compound, symmetry, case, theory, remark, result, experimental value
MgGa2O4, R3m, -, PBEsol, without LO-TO splitting, ω_max(Γ) 697 cm-1, "MgGa2O4 (alloy, Fd-3m): highest zone-centre phonon 752.2 cm⁻¹ (Raman)"
PbHfSe₃, P1̄, -, PBEsol, without LO-TO splitting, ω_max(Γ) 218 cm-1, -
In₂AsN, P4/mmm, -, SevenNet-0 (machine-learned potential), -, average volume per atom 20.0 Å^3/atom, -
KNaTiF₆, P312, (101̄0)-plane biaxial strain: +3%, r2SCAN+D3(BJ), -, computed energy gap 5.61 eV, -
Y₄Pt₃Pd, P4/mmm, -, r2SCAN, -, theoretical density 10.26 g cm⁻³; average nearest-neighbor distance ⟨dNN⟩ 3.016 angstrom; a-axis length 4.920 angstrom; lattice constant c 7.000 angstrom; average distance from the Pt site to its 8 nearest neighbors 3.017 angstrom, -
MgZrAuZn, F4̄3m, -, PBEsol, -, softest optical mode frequency at q = 0 (negative if unstable) 102.7 cm-1, -
Y₃ScS₄, Pm3̄m, -, revTPSS, -, formation energy per atom -2.09 eV/atom, -
anti-ThCr2Si2-type La₂BiO₂, -, (001)-plane biaxial strain: +1.6%, PBEsol, -, electronic DOS in a window of about ±0.2 eV centered on the Fermi energy 0.165 states/eV per atom; total energy per atom referenced to zero strain 4.883 meV/atom; direction-averaged in-plane stress σip (positive for tension) 2.076 GPa, -
K₃H₂F, Immm, P = 3 GPa, SG4, -, computed minimum direct band gap 4.003 eV, -
Mg₂Ge₂PBi₃, C2, [001]–[010] shear strain: +6.75%, r2SCAN, -, total energy per atom referenced to zero strain 8.556 meV/atom; shear stress component 1.353 GPa, -
TaNiCo, P6₃/mmc, lattice parameters set to TaIrCo values, LDA, -, magnetic moment per atom 0.00 μ_B/atom, -
IrSnTe₄, C2/m, "uniaxial ε_[001] = +4.5%, ε⊥ = 0", r2SCAN, -, average nearest-neighbor distance ⟨dNN⟩ 2.748 angstrom; shortest Sn nearest-neighbour distance 3.004 angstrom; maximum distance from Sn to its first-shell neighbors 3.032 angstrom, -
Sr₂RuAlO₆, Fm3̄m, (001)-plane biaxial strain: +1.5%, r2SCAN, not the ground state, softest optical mode frequency at q = 0 (negative if unstable) -50.99 cm-1, -
ordered In₀.₂₅Al₀.₇₅As, Amm2, -, PBEsol, -, average volume per atom 24.1 Å^3/atom, -
CaGa₂As₂O₇, R32, -, HSE06+BSE, -, binding energy E_bind of the lowest momentum-direct exciton 1.119 eV; excitation energy of the lowest-lying bright excitonic state 4.322 eV; BSE refractive index at 589 nm 1.935, -
L12 VPd₃, -, "+2.4% biaxial strain in (111), no Poisson relaxation", optB88-vdW, not the ground state, electronic DOS in a window of about ±0.2 eV centered on the Fermi energy 1.312 states/eV per atom; average electron speed at the Fermi level 2.137 10⁵ m/s; spin polarisation of the electronic states near the Fermi level 84.00 %; maximum site-projected spin moment 1.439 μ_B; total energy per atom referenced to zero strain 20.75 meV/atom; direction-averaged in-plane stress σip (positive for tension) 9.022 GPa, -
BaAsPN₄, Cc, -, PBEsol, -, ε(0) 11.5, -
Fe₂Co₃Ni, C2/m, -, rVV10, doubtful: it includes the strain energy of another functional's geometry, formation energy per atom 0.03 eV/atom, -
MoNbRuCu, P2/m, -, r2SCAN+rVV10, -, electronic DOS in a window of about ±0.2 eV centered on the Fermi energy 0.663 states/eV per atom; average electron speed at the Fermi level 4.778 10⁵ m/s, -
Ba2SrLu4O9, R3, -, HSEsol, -, computed energy gap 4.96 eV, -
WTi₃C₄, Amm2, -, r2SCAN, -, electronic DOS in a window of about ±0.2 eV centered on the Fermi energy 0.401 states/eV per atom, -
CaMgSe₂, R3̄m, -, PBEsol, -, mean long-wavelength refractive index 2.498; double refraction (ne − no) 0.011, -
GaAl₂P₂As, P3m1, uniaxially strained by -1% along [112̄0], r2SCAN, -, softest optical mode frequency at q = 0 (negative if unstable) 69.45 cm-1; directionally averaged lattice thermal conductivity κL at 300 K 46.28 W/m·K; κL perpendicular to c at 300 K 51.91 W/m·K; c-axis κ_lat at 300 K 35.02 W/m·K; lattice thermal conductivity (κxx + κyy + κzz)/3 at 300 K with one isotope per element 47.03 W/m·K, -
ordered In₀.₅Al₀.₅P₀.₅Sb₀.₅, Pmc2₁, -, HSE06, -, computed minimum direct band gap 1.073 eV; hole effective mass (harmonic mean over directions) 0.281 m0, -